DFT results

Within revTPSS, tetragonal ZnF2 (remark: without LO-TO splitting) is found to have a highest phonon wavenumber at q = 0 (without LO–TO splitting) of 500 cm⁻¹. Experiment gives ZnF2 (P42/mnm) a highest zone-centre phonon of 522 cm⁻¹ (polarized Raman scattering at room temperature). ferroelectric NaNO2 was studied in MS2, where its lattice parameter along the a axis equals 3.527 Å, its b lattice parameter equals 5.382 Å and its c equals 5.514 Å. When it is measured, a = 3.642, b = 5.375, c = 5.653 Å (diffraction, on the paper's own axes). rutile NiF2 (space group P42/mnm) was studied in rev-vdW-DF2, where its speed of sound for longitudinal waves equals 5.91 km s⁻¹, its transverse sound velocity vt equals 2.81 km s⁻¹ and its Debye temperature TD equals 409 K. Experimentally, it has a longitudinal speed of sound of 6.147 km/s (rutile, 300 K, isotropic Hill average from single-crystal elastic constants, ultrasonic pulse), a transverse speed of sound of 3.088 km/s (rutile, 300 K, isotropic Hill average from single-crystal elastic constants, ultrasonic pulse) and a Debye temperature of 459 K (single crystal, from elastic constants). In2BP3O12 (space group P63/m) was studied in r²SCAN+D3, where its lattice parameter along the a axis equals 8.166 Å and its c equals 7.771 Å. When it is measured, a = 8.17, c = 7.737 Å (293 K, diffraction).